GeAsSe, neutral selenium vacancy (V_Se) in a sheet, 24 atoms per supercell
functional: DFT-r2SCAN
remark: doubtful
electron affinity: 4.36 eV

RuRh2Co3 (P3m1), nickel replacing cobalt (Ni_Co) (next to 9 Co and 3 Ru), 8.33% Ni doping
functional: DFT-PBE
density of states within about 0.4 eV of the Fermi level: 1.204 states/eV per atom
spin polarisation near the Fermi level: -17.60 %
net spin moment of the cell: 20.05 μB
largest spin moment on one atom: 1.779 μB

2H-moly disulfide, neutral sulfur vacancy (V_S), 24 atoms per supercell
functional: HSE06@PBE
calculated widest gap near the Fermi level: 0.746 eV
calculated gap between filled and empty levels: 0.746 eV

FeB-type HfSi (Pnma), (100) surface, 10.2 Å film
functional: DFT-PBE
remark: doubtful: it includes the strain energy of another functional's geometry
surface energy: 2.50 J/m²

Mg2CdZnTe4 (P3m1), Al substituting for Cd, 1 in 4
functional: DFT-PBEsol
substitution energy: 0.97 eV

Ga3AsP2 (Cc)
functional: WC
remark: doubtful: it includes the strain energy of another functional's geometry
formation energy: -0.36 eV per atom

Mn3Sn (P63/mmc)
functional: DFT-PBEsol
largest spin moment on one atom: 1.611 μB
lab value: ordered moment 3 μB (for Mn, by neutron diffraction)

ZnNi3O4 (R-3m), lithium replacing nickel (Li_Ni), sublattice concentration 1/12
functional: DFT-PBEsol
lattice constant a: 5.871 Å
lattice constant c: 7.172 Å
mean distance from the doped site to its 6 nearest neighbours: 2.151 Å
change in volume per atom: -0.594 %

AlTaCSi (R3m), (11-20) surface, 9.1 Å film
functional: DFT-r2SCAN
work function: 4.10 eV

In4GaSb5 (R3m), neutral antimony vacancy (V_Sb) (site 2 of 5), 30 atoms per supercell
functional: DFT-PBEsol
mean outward shift of the defect site's first shell of neighbours: -0.544 Å
largest shift of a host atom: 0.822 Å

MgHgI4 (P2_1/m)
functional: WC
calculated band gap: 1.51 eV

Nb2W2MoS10 (Cm)
functional: rVV10
volume: 19.0 Å³ per atom

NaLiGaH2 (I4mm), silicon replacing gallium (Si_Ga), sublattice concentration 1/5
functional: PBE+D4
remark: doubtful: it includes the strain energy of another functional's geometry
substitution energy: 0.47 eV

Ru2CuAl (Pmn21), (100) surface, 6.5 Å film
functional: DFT-PBE
calculated band gap: 0.00 eV

PdAu, slab cut parallel to the (001) plane, parent-cubic {111} orientation, with a thickness of about 12 Å
functional: DFT-r2SCAN
remark: doubtful
density of states within about 0.2 eV of the Fermi level: 0.678 states/eV per atom

Cd4SeS3 (P-43m)
functional: PBE+D4
transverse speed of sound in a polycrystal: 1.739 km/s
elastic Debye temperature: 196.2 K

(110) LiSc surface (P4/mmm), 12.5 Å thin film
functional: WC
surface energy: 0.92 J/m²

Ta3NbV2N6 (P321)
functional: DFT-PBEsol
remark: doubtful
density of states within about 0.4 eV of the Fermi level: 0.213 states/eV per atom

YSc5N6 (C2/m), (100) surface, 14.6 Å film
functional: DFT (LDA)
work function: 3.63 eV

LiI (Fm-3m)
functional: DFT (LDA)
calculated widest gap near the Fermi level: 4.285 eV
calculated gap between filled and empty levels: 4.285 eV
lab value: band gap 6.1 eV (NaCl structure)

Ga2AlN3 (Imm2)
functional: revPBE
remark: doubtful: it includes the strain energy of another functional's geometry
formation energy: -0.56 eV per atom

(10-10) HfNbAlC surface (P-3m1), 13.9 Å thin film
functional: DFT-r2SCAN
work function: 3.92 eV

(010) In3Al2GaN6 surface (Cm), 10.0 Å thin film
functional: MACE-MPA-0 (machine-learned potential)
surface energy: 1.33 J/m²

(110) magnesium germanium diarsenide surface (I-42d), 10.6 Å thin film
functional: DFT-HSE06
ionization potential: 5.64 eV